Simulation summary

formula; symmetry; case; method; remark; result; observed
Sb2 Te3; #166; nanosheet, 1L; PET-MAD-S 1.6+D3(BJ) (machine-learned potential); -; cleaving energy 0.36 J/m²; -
Ni2 Pd1 Pt1; #47; neutral H at an interstitial site, relative to the pure elements, supercell of 32 atoms; SevenNet-0 (machine-learned potential); -; formation energy E_f -0.29 eV; -
lonsdaleite Ge; -; (0001) surface, H-capped slab of thickness 6.6 Å; rSCAN; -; CBM depth below vacuum 3.85 eV; -
FeCo2Si; Fm-3m; neutral Fe-on-Si antisite, 32-atom cell, from the pure elements; PET-OMat-S (machine-learned potential); -; formation energy E_f 1.17 eV; -
Sc1 Te1; #194; Cl at the Te position (site 1 of 2), 25% Cl doping; revPBE; -; N(E) within ~0.4 eV of E_F 0.845 states/eV per atom; -
BaSeS; Cc; -; PBE; -; ΔE_f -1.42 eV/atom; -
Ge1 S2 Se2 Sn1; -; Ga at the Ge position in a sheet, 25% Ga doping; PBEsol; doubtful; WF 6.07 eV; -
Os; #194; neutral vacancy, simulation box of 36 atoms; LAK; doubtful; N(E) within ~0.4 eV of E_F 0.572 states/eV per atom; -
Ge1 Si1 Zr1; #22; -; PBEsol; -; volume per atom 16.9 A^3/atom; -
1T-CrTe2; -; nanosheet, 4L; rVV10; -; "N(E) within ~0.2 eV of E_F 0.576 states/eV per atom; spin polarisation of the electronic states near the Fermi level 47.01 %; maximum local spin moment 2.694 μ_B"; -
Bi1 Li4 Nb2 O12 Ta1; #5; -; HSE06; doubtful: it includes the strain energy of another functional's geometry; ΔE_mix vs. C2/m Li2TaNbO6 and C2/m Li2BiNbO6 19.06 meV per atom; -
TaSnSe4; P2/m; sheet, 1 layer; rev-vdW-DF2; -; N(E) within ~0.2 eV of E_F 0.439 states/eV per atom; -
ordered In0.75Ga0.25Se; #156; -; rev-vdW-DF2; doubtful: the gap is so narrow that the bands may be inverted; electron effective mass 0.06 m0; -
Ga2 In4 Se5 Te1; #8; nanosheet, 2L; optB88-vdW; doubtful; ionization energy 5.78 eV; -
Ir1 Mn3; -; slab model of the (0001) surface, ~8 Å thick, outermost Mn replaced by Al; PBE; -; WF 4.64 eV; -
WPt; Pmma; (001) surface, 19.9 Å film; PBE; -; surface energy σ 2.22 J/m²; -
Pd5PtGe3; Amm2; (010) surface, 11.5 Å film; PBEsol; -; surface energy σ 1.53 J/m²; -
N3 Nb2 Ta1; #189; (10-10) surface, thickness t = 4.5 Å; PBE; -; surface energy σ 2.47 J/m²; -
Al1 As4 Ga3 In1 P1; #8; -; LDA; doubtful: it includes the strain energy of another functional's geometry; ΔE_mix vs. Imm2 Ga4AlPAs4 and Imm2 In4AlPAs4 7.25 meV per atom; -
As1 In1; -; slab model of the (001) surface, ~14 Å thick, outermost As replaced by P; PBE; -; "average nearest-neighbor distance 2.765 Å; distance between the outermost atomic planes 11.40 Å; distance from a substituted site to the nearest host atom in the film 2.690 Å"; -
2H-GaS; -; nanosheet, 1L; HSE06@PBE; -; calculated E_gap 3.33 eV; GaS (beta-GaS, hexagonal layered, P63/mmc): band gap 2.44 eV (few layers, 10.3 nm, spectroscopic imaging ellipsometry)
C1 N2 Nb4; #139; -; PBE; -; calculated E_gap 0.00 eV; -
Ni3In2Bi2; C2/m; (001) surface, 5.1 Å film; PBEsol; -; surface energy σ 0.52 J/m²; -
layered LiTiO2; R-3m; (11-20) surface, 8.6 Å film; PBEsol; -; surface energy σ 1.72 J/m²; -